PtSn3S5Te3 [Cm], neutral O interstitial (O_i), periodic cell with 24 atoms | r2SCAN+D3(BJ) | electronic DOS in a window of about ±0.4 eV centered on the Fermi energy: 0.176 states/eV per atom
NiV [Pnma], Nb at the vanadium position (Nb_V) (10-fold site), on 1 of 16 sublattice sites | HSE06 | substitution energy E_sub: 0.0 eV
α-HfSb2 (0 1 0) surface, thickness t = 3.7 Å | r²SCAN | calculated band-gap energy: 0.0 eV
ZrAg2 [I4/mmm], (100) surface, 5.3 Å film | r2SCAN+SOC | calculated band-gap energy: 0.0 eV
Cd4NaAs3 [R-3m] | r2SCAN+D3(BJ) | average volume per atom: 24 Å³/atom [experiment: volume = 24.12 Å³/atom (200 K, diffraction)]
CuNi5 [P4/mmm] | PBEsol | average volume per atom: 11 Å³/atom
Pd4Ni2CoSb [P4/mmm] | PBEsol | electronic DOS in a window of about ±0.4 eV centered on the Fermi energy: 1.131 states/eV per atom | near-E_F spin polarization: -55.32 % | maximum spin magnetic moment on a single atom: 2.010 Bohr magnetons | energy of mixing ΔE_mix (reference states: CoNi6Sb and CoPd6Sb, both in space group P4/mmm): 18.17 meV atom⁻¹
SnGe6Se2S3Te2 [Imm2] | r²SCAN | calculated density: 5.134 g cm⁻³ | nearest-neighbor distance averaged over all atoms: 2.621 Å | lattice parameter a: 3.909 Å | lattice parameter b: 5.751 Å | lattice constant c: 30.61 Å | average nearest-neighbor distance around Se (CN = 6): 2.924 Å
AlCdSbS [R3m] | N12 | directionally averaged hole effective mass (harmonic mean): 0.186 m_0
In3N2P [P1], O at the N position (O_N) (site 3 of 4), on 1 of 8 sublattice sites | optB86b-vdW (remark: doubtful: it includes the strain energy of another functional's geometry) | substitution energy E_sub: -2.5 eV
PtIrBaO6 [P312] | optB86b-vdW | calculated band-gap energy: 0.0 eV
SnAu4Ca3 [R-3m] | rev-vdW-DF2 | electronic DOS in a window of about ±0.4 eV centered on the Fermi energy: 0.407 states/eV per atom
PtHf6Te2 (10-10) surface [P-62m], thickness t = 19.8 Å | r²SCAN | nearest-neighbor distance averaged over all atoms: 2.820 Å | vertical distance between the film's topmost and bottommost nuclei: 18.10 Å | closest atom–atom distance: 2.608 Å
Nb3Au [Pm-3n], As substituting for Nb, 1 in 24 | r2SCAN+SOC (remark: doubtful: it includes the strain energy of another functional's geometry) | substitution energy E_sub: 0.0 eV
CuYSe2 [P21/c] | HSE06 | calculated largest gap near E_F: 1.861 eV | calculated gap between the highest occupied and lowest unoccupied levels: 1.861 eV
NiFe2P [P1], Mo at the Fe position (Mo_Fe) (next to 7 Fe, 3 Ni and 4 P), on 1 of 16 sublattice sites | PBEsol (remark: doubtful: it relaxed to a cell whose proportions differ from the given one's by over 8%) | substitution energy E_sub: 0.7 eV
InNi2Y (10-10) surface [P63/mmc], thickness t = 3.8 Å | r²SCAN | electronic DOS in a window of about ±0.2 eV centered on the Fermi energy: 0.701 states/eV per atom
CuSiO3 [Pmma], Pd substituting for Cu, 1 in 6 | PBEsol (remark: not the ground state; doubtful: the run may have ended in a false, metastable or unconverged electronic or spin state) | cell spin magnetic moment: 1.031 Bohr magnetons
Ca2In4O7N [Cm], close pair | PBEsol | pair binding energy (negative = bound): -1.565 eV
Bi2Ca2RbCs [P4mm], neutral Ca vacancy (V_Ca), periodic cell with 24 atoms | MS0 (remark: doubtful: the moment doesn't fit the electron count, so bands are partly filled on this k-mesh) | cell spin magnetic moment: 1.606 Bohr magnetons | maximum spin magnetic moment on a single atom: 0.152 Bohr magnetons
KHgTlTe [F-43m] | PBEsol (remark: without LO-TO splitting) | ω_max(Γ): 122 cm-1
Pd2NiSi4 [C2/m] | LDA (VWN) | electronic DOS in a window of about ±0.4 eV centered on the Fermi energy: 0.320 states/eV per atom
Sc2BaO4 [I41/amd], Br at the O position (Br_O), on 1 of 16 sublattice sites | HSE06 | calculated largest gap near E_F: 3.308 eV | calculated gap between the highest occupied and lowest unoccupied levels: 1.054 eV | cell spin magnetic moment: 1 Bohr magnetons | maximum spin magnetic moment on a single atom: 0.183 Bohr magnetons
RbO2F2 (0 1 0) surface [C2/m], thickness t = 6.6 Å | PBEsol | surface energy per unit area: 0.1 J m-2
VZrI6 [P-31m], neutral Ar interstitial (Ar_i), 24-site supercell, all Δμ = 0 relative to the elemental phases | r²SCAN (remark: not the ground state; doubtful: it includes the strain energy of another functional's geometry) | defect formation enthalpy ΔH_f: 1.5 eV
V2AlC, (11-20) film, about 7 Å thick (on the ordered crystal's own axes), with Sn for the outermost Al | HISS | work function Φ: 3.8 eV
Zn4Au3Rh2 (0001) surface [P-3m1], thickness t = 8.2 Å | PBEsol+DMFT | maximum long-time d-shell magnetic moment in the paramagnetic phase: 0.063 Bohr magnetons | instantaneous d-shell moment (maximum over sites): 1.044 Bohr magnetons | m*/m_band: 1.071
Ga2Cu2SeTe3 [C2], Zn at the Ga position (Zn_Ga), on 1 of 8 sublattice sites | HSE06 | calculated largest gap near E_F: 1.274 eV | calculated gap between the highest occupied and lowest unoccupied levels: 0.000 eV
Ga3Pd2Gd [P6/mmm] | HSE06 | formation energy from the elements: -0.9 eV per atom
Al3Fe2Ru [P4/mmm], neutral antisite Ru on the Al sublattice (Ru_Al) (8-fold site), 24-site supercell, all Δμ = 0 relative to the elemental phases | TPSS (remark: doubtful: it includes the strain energy of another functional's geometry) | defect formation enthalpy ΔH_f: 1.2 eV
Au2Pd [R-3m] | HSE06 (remark: doubtful: it includes the strain energy of another functional's geometry) | formation energy from the elements: -0.1 eV per atom
InNi2CoSb [P-6m2], Hg at the In position (Hg_In), on 1 of 6 sublattice sites | r²SCAN (remark: doubtful: it includes the strain energy of another functional's geometry) | substitution energy E_sub: 0.9 eV